How well do first-principles methods describe C2H3N3O5SZn2 (Pnma)?

Volume: calculated: r²SCAN+rVV10 10.53 Å³/atom | measured: 10.74 Å³/atom (90 K, diffraction)